Compound, Symmetry, Case, Functional, Remark, Result, experiment
Na2MgHgF6, R3, -, PET-MAD-S 1.6 (machine-learned potential), -, B0 60 GPa, -
tetragonal SiS2, -, -, PBE0-1/3, -, cell volume per atom 22.2 Å³ per atom, volume = 21.34 Å³/atom (diffraction)
strontium lanthanum niobium oxide Sr2LaNbO6, C2/m, -, GAM, doubtful, me* 1.28 m_e, -
Ag2SrGeCl6, R3, -, DFT-PBEsol, -, cell volume per atom 25.4 Å³ per atom, -
intermetallic MgZnSn, P6_3/mmc, -, DFT (r2SCAN), -, cell volume per atom 20.4 Å³ per atom, -
Cd3GeI8, R-3m, +1% biaxial strain in the (0001) plane, rMS-RPBEl, -, calculated bandgap 1.98 eV, -
intermetallic Y2CuAl, Fm-3m, -, DFT (LDA), -, electronic DOS in a window of about ±0.2 eV centered on the Fermi energy 0.952 states/eV per atom; Fermi velocity averaged over the Fermi surface 2.336 10⁵ m/s; arithmetic mean of the Voigt and Reuss shear moduli 31.57 GPa; modulus of elasticity (Hill average) 83.12 GPa; C11 100.9 GPa; C12 62.88 GPa, -
ruthenium germanide RuGe, Pnma, on the lattice of NiGe, WC, -, calculated bandgap 0.00 eV, "unstrained RuGe (B20 cubic, P213): band gap = 0.15 eV (ceramic, electrical resistivity)"